Within PET-OMat-S (machine-learned potential), Co5Ru3 in P-6m2 (remark: without LO-TO splitting) is found to have a highest optical phonon frequency at Γ of 265 cm-1.

Within CHGNet 0.3.0 (machine-learned potential), diamond cubic Si (under 3 GPa pressure) is found to have an average volume per atom of 19.9 Å^3/atom. In experiments on Si (Fd-3m) at ambient pressure, the volume is 20.02 Å³/atom (diffraction).

Sc5InN6 in C2/m (+1% biaxial strain in the (100) plane) was studied in GGA-PBEsol, where its average volume per atom equals 11.5 Å^3/atom.

Within GGA-PBE, AgSn8Sb in C222 is found to have a formation energy from the elements of 0.09 eV per atom.

Within GGA-PBE, cubic perovskite NdCoO3 in Pm-3m is found to have a lattice constant a of 3.789 Å, a calculated density of 7.667 g/cm³ and an average distance from each atom to its closest neighbor of 2.052 Å. Measurements on it find a = 3.777 Å (perovskite). Measurements on NdCoO3 (perovskite, Pnma) find a density of 7.738 g/cm³ (from unit-cell volume).

Within HSE06@PBE, Zn6MoWN8 in Pm ((010) in-plane biaxial strain of +0.5%) is found to have a theoretical bandgap of 3.68 eV.

Within GGA-PBEsol, ordered W0.5Mo0.5 in R-3m is found to have an average volume per atom of 15.9 Å^3/atom.

Within GGA-PBE, Sc2GaN3 in C2/m (-2% [100] uniaxial strain) is found to have an average volume per atom of 10.9 Å^3/atom.

Nb2Re2S5Se3 in P3m1 was studied in PBE+D3(BJ), where its calculated density equals 7.073 g/cm³, its average distance from each atom to its closest neighbor equals 2.457 Å, its lattice constant a equals 3.303 Å, its unit cell dimension c equals 23.75 Å and its Re-site bond length averaged over the 6 nearest neighbours equals 2.430 Å.

MnP-type NiSi ((001) in-plane biaxial strain of +2%) was studied in GGA-PBE, where its maximum first-shell bond length around silicon equals 2.733 Å and its εzz (z normal to the (001) plane) equals -2.097 %.

Within GGA-PBEsol, CoNi2Cu2 in R3m (under biaxial strain of +1.5% in the (0001) plane, other dimensions fixed) is found to have an average DOS within approximately ±0.2 eV of the Fermi level of 0.997 states/eV per atom, a spin polarisation near the Fermi level of -52.78 %, a maximum site-projected spin moment of 1.688 Bohr magnetons, a strain energy Es of 7.155 meV atom⁻¹ and an average of the two in-plane principal stresses (tension taken as positive) of 6.775 GPa.

TiGe2O6 in C2 (+2.25% biaxial strain in the (001) plane) was studied in WC, where its average volume per atom equals 15.0 Å^3/atom.

Within SevenNet-0+D3(BJ) (machine-learned potential), Hf5SiN8 in F-43m is found to have an average volume per atom of 12.2 Å^3/atom.

VCoGe in P63/mmc was studied in GGA-PBEsol, where its lowest zone-center optical phonon frequency (negative if imaginary) equals 95.48 cm-1.

La2InAl2Sb in Imm2 was studied in GGA-PBEsol, where its lattice constant a equals 4.460 Å, its unit-cell edge length b equals 4.496 Å, its unit cell dimension c equals 15.65 Å, its calculated density equals 6.014 g/cm³, its average distance from each atom to its closest neighbor equals 2.849 Å and its shortest Al–neighbor distance in the first coordination shell equals 2.559 Å.

Within GGA-PBE, TlSe in P63/mmc (started as NiAs type) (remark: doubtful) is found to have a Fermi velocity averaged over the Fermi surface of 6.831 10⁵ m/s.